DFT results

Task: estimate the hybrid DFT (HSE06) result for Cu3AlS4 (I-42m, no. 121).
Answer: formation energy -0.5 eV/atom

Task: estimate the hybrid DFT (HSE06) result for gahnite (ZnAl2O4) (-2.25% [110] uniaxial strain).
Answer: D_calc 4.666 g/cm3, average nearest-neighbor distance 1.904 Å, shortest Al–neighbor distance in the first coordination shell 1.894 Å, longest Al bond length in the first coordination shell 1.923 Å and mean strain normal to the load axis 0.599 %
In experiments on unstrained ZnAl2O4 (gahnite, Fd-3m), the density is 4.62 g/cm³.

Task: estimate the LAK result for RbYO2 (P6_3/mmc, no. 194) (remark: doubtful).
Answer: directionally averaged hole effective mass (harmonic mean) 1.629 m_0

Task: estimate the DFT (r2SCAN) result for LaInO3 (P6_3/mmc, no. 194) (-2% [11-20] uniaxial strain).
Answer: ε(0) 19
Experiment gives unstrained LaInO3 (orthorhombic perovskite, Pnma) a static permittivity of 23.7 (single crystal).